Calculated properties

Task: estimate the PBEsol result for VMo2Mn (F-43m, cubic) (remark: without LO-TO splitting).
Answer: highest Γ-point phonon frequency 257 cm^-1

Task: estimate the PBEsol result for Na2LaBiTeS3 (Pm, monoclinic) (remark: without LO-TO splitting).
Answer: highest Γ-point phonon frequency 244 cm^-1

Task: estimate the HSE06 result for CsCuAlF6 (C2) (on the lattice of CsAgAlF6) (remark: without LO-TO splitting).
Answer: highest Γ-point phonon frequency 619 cm^-1

Task: estimate the optB86b-vdW result for wurtzite CdS (P63mc) (-2.25% uniaxial strain along [1-100]) (remark: without LO-TO splitting).
Answer: highest Γ-point phonon frequency 293 cm^-1
Experiment gives CdS (F-43m) a highest zone-centre phonon of 246 cm⁻¹ (film, 4.1 nm, 100 K, in situ resonant Raman).

Task: estimate the AM05 result for LaAlCl6 (Fm-3m, cubic) (remark: without LO-TO splitting).
Answer: highest Γ-point phonon frequency 347 cm^-1

Q: What does r2SCAN give for Ga2AlPAs2 (P3m1, trigonal) (under biaxial strain of +1.5% in the (0001) plane) (remark: without LO-TO splitting)?
A: The highest Γ-point phonon frequency is 399 cm^-1.

Task: estimate the r2SCAN result for TiSi2C3 (P3m1, trigonal) (at a pressure of 5 GPa) (remark: without LO-TO splitting).
Answer: highest Γ-point phonon frequency 859 cm^-1

Q: What does EAM (force field) give for Cu2Pt3 (P-3m1, trigonal) (remark: without LO-TO splitting)?
A: The highest Γ-point phonon frequency is 238 cm^-1.

Task: estimate the AM05 result for LaCuZnGa2 (I-4m2, tetragonal) (remark: without LO-TO splitting).
Answer: highest Γ-point phonon frequency 232 cm^-1

Task: estimate the PBEsol result for LuZrGe4 (Pm, monoclinic) (remark: doubtful: it relaxed to a cell whose proportions differ from the given one's by over 8%; without LO-TO splitting).
Answer: highest Γ-point phonon frequency 251 cm^-1

Task: estimate the r2SCAN result for In4Al3Sb3As4 (R3m, rhombohedral) (in the unit cell of In4Ga3Sb3As4) (remark: without LO-TO splitting).
Answer: highest Γ-point phonon frequency 357 cm^-1

Q: What does HSE06 give for MoNiGe (P-6m2, hexagonal) (remark: without LO-TO splitting)?
A: The highest Γ-point phonon frequency is 279 cm^-1.